compound, space group, method, mean atomic volume [A^3/atom], expt.
Sr2Ca2MgAg, "P-1, triclinic", DFT-PBEsol, 36, -
Ni2Se3, "R-3c, rhombohedral", DFT-PBEsol, 17, -
Y2BiSbO8, "Cmmm, orthorhombic", DFT (r2SCAN), 14, -
Ta2PtNiCu2Al2, P-4m2, SG4, 14, -
LuScB2O6, "R-3, rhombohedral", PET-OMat-S (machine-learned potential), 11, -
Cs2InBr3Cl2, "Cm, monoclinic", DFT-PBEsol, 38, -
CoFePd3Ni3, "P4mm, tetragonal", PET-OMat-S (machine-learned potential), 13, -
TiPtSe3Te, "Cm, monoclinic", rev-vdW-DF2, 23, -
Ti2Te3, "C2/m, monoclinic", PET-OMAD-S (machine-learned potential), 23, -
ScNbBi, "Fmmm, orthorhombic", DFT-PBEsol, 22, -
RaRhF6, "R-3m, rhombohedral", DFT-PBEsol, 15, -
In2Ga4Te3Se3, "Cm, monoclinic", MACE-MPA-0+D3(BJ) (machine-learned potential), 29, -
MgYNiCu, "F-43m, cubic", DFT-PBEsol, 17, -
Pb4SnS4Te, I4mm, PET-MAD-S 1.6 (machine-learned potential), 29, -
Cu5Sn, R32, r²SCAN+SOC, 13, -
WCo2Al, "P4/mmm, tetragonal", MACE-MPA-0 (machine-learned potential), 12, -
Sn4Ge2PbSi, "Cm, monoclinic", DFT (r2SCAN), 31, -
EuIr2, Fd-3m, MACE-MPA-0 (machine-learned potential), 19, -
TiSn4Se10, "C2/m, monoclinic", r²SCAN+D3(BJ), 26, -
RuZn3, I4/mmm, PET-OMat-S (machine-learned potential), 14, "volume = 13.80 Å³/atom (293 K, diffraction)"
Li4Ga4S4Te3Se, P1, DFT (r2SCAN), 24, -
Ti3Pt, Pm-3n, DFT (r2SCAN), 16, volume = 15.91 Å³/atom (diffraction)
RuPdZnGa, F-43m, DFT (r2SCAN), 14, -
Mg3Si2, P4/mbm, DFT (r2SCAN), 19, -